Simulation summary

formula  space group  case  functional  remark  result  measured
SnGe2  P-3m1  Sb substituting for Sn, 1 in 8  LDA  doubtful: it includes the strain energy of another functional's geometry  substitution energy 0.24 eV  -
boron nitride  P-6m2  -  vdW-DF-cx  -  volume 8.6 Å³ per atom  BN (F-43m): volume = 5.91 Å³/atom (diffraction)
Zr4CN3  C2/m  (010) slab, film thickness 8.1 Å  PBE  doubtful: it includes the strain energy of another functional's geometry  surface energy 2.90 J/m²  -
Ni2LaSi  R-3m  (11-20) slab, film thickness 4.0 Å  r2SCAN  -  surface energy 1.57 J/m²  -
Co2Fe3  R-3m  (0001) slab, film thickness 12.3 Å  PBE  -  surface energy 2.60 J/m²  -
Zr2InC MAX phase  P63/mmc  Sn substituting for In, 1 in 8  r2SCAN  -  substitution energy -0.42 eV  -
germanium phosphide  C2/m  sheet, 3 ML  HSE06@PBE  -  electron affinity 3.96 eV  -
Zr5HfN6  Pmmm  substitutional C impurity at the N site (site 4 of 4), on 1 of 12 sublattice sites  AM05  -  density of states within about 0.4 eV of the Fermi level 0.290 states/eV per atom  -